Calculated properties

Calculations on VWB4 in Pmma (superlattice, 2/2 stacking) with r²SCAN yield a mean atomic volume of 8.3 Å³ per atom. Calculations on NiSnBi2 in P3m1 with GGA-PBEsol yield a mean atomic volume of 30.2 Å³ per atom. With GGA-PBEsol, we obtain for LaPtCuZn2 in P4/nmm a mean atomic volume of 18.3 Å³ per atom. With PET-MAD-S 1.6 (machine-learned potential), we obtain for Nb10CuAg in Cmmm (superlattice, 1/1 stacking) a mean atomic volume of 17.5 Å³ per atom. With GGA-PBEsol, we obtain for Ba2SrMgSe2S2 in Pm (superlattice, 1/1 stacking) a mean atomic volume of 28.4 Å³ per atom. Calculations on SnSi2Ge2C in Pc (superlattice, 2/2 stacking) with r²SCAN yield a mean atomic volume of 19.3 Å³ per atom. Calculations on AlGaTe3 in Imm2 (1 + 1 superlattice) with PET-OMat-S (machine-learned potential) yield a mean atomic volume of 37.1 Å³ per atom. With LDA, we obtain for tin antimonide in Pmna (superlattice, 2/2 stacking) a mean atomic volume of 27.1 Å³ per atom. In experiments on SnSb (Fm-3m), the volume is 28.79 Å³/atom (diffraction). Calculations on Sr2Fe2Bi2N in C2/m with LDA (remark: not the ground state; doubtful) yield a mean atomic volume of 20.9 Å³ per atom. With PET-MAD-S 1.6 (machine-learned potential), we obtain for AlB2-type tungsten diboride a mean atomic volume of 8.7 Å³ per atom. Measurements on WB2 (P6/mmm) find a volume of 8.03 Å³/atom (diffraction). Calculations on CaAg2Ge2 in I4/mmm with r²SCAN yield a mean atomic volume of 20.4 Å³ per atom. When it is measured, the volume is 20.49 Å³/atom (diffraction). Calculations on CaMg2Se3 in P-3m1 with HSE06 yield a mean atomic volume of 22.2 Å³ per atom. With HSE06, we obtain for AgInSeS in R3m (1 + 1 superlattice) a mean atomic volume of 21.4 Å³ per atom. Calculations on AuZn2 in Fm-3m with SevenNet-0 (machine-learned potential) yield a mean atomic volume of 19.1 Å³ per atom. With PET-OMat-S (machine-learned potential), we obtain for TaFe2Pt in P4/mmm a mean atomic volume of 13.6 Å³ per atom. With SevenNet-l3i5 (machine-learned potential), we obtain for SnSiO4 in I-4m2 a mean atomic volume of 11.6 Å³ per atom. With MACE-MPA-0 (machine-learned potential), we obtain for SrYO2Br in I4mm a mean atomic volume of 21.9 Å³ per atom. With HSE06, we obtain for Cs2Au2TeSe in C2/m (superlattice, 2/2 stacking) a mean atomic volume of 41.7 Å³ per atom. Calculations on A15 V3Pt in Pm-3n with HSE06 yield a mean atomic volume of 13.5 Å³ per atom. In experiments on it, the volume is 13.95 Å³/atom (diffraction). With HSE06, we obtain for hcp In in P63/mmc a mean atomic volume of 26.9 Å³ per atom. In experiments on In (I4/mmm), the volume is 26.14 Å³/atom (diffraction). With MACE-MPA-0 (machine-learned potential), we obtain for CoAg2NiAl4 in Pmmm a mean atomic volume of 13.9 Å³ per atom. Calculations on kotulskite (palladium monotelluride) with SevenNet-l3i5 (machine-learned potential) yield a mean atomic volume of 22.1 Å³ per atom. Experimentally, it has a volume of 21.17 Å³/atom (diffraction). Calculations on Nb2AgRuIr2Cu2 in Pmmm (superlattice, 2/2 stacking) with PET-MAD-S 1.6 (machine-learned potential) yield a mean atomic volume of 14.8 Å³ per atom. Calculations on Hf3Nb3Si2 in R-3 (superlattice, 2/2 stacking) with r²SCAN yield a mean atomic volume of 17.9 Å³ per atom.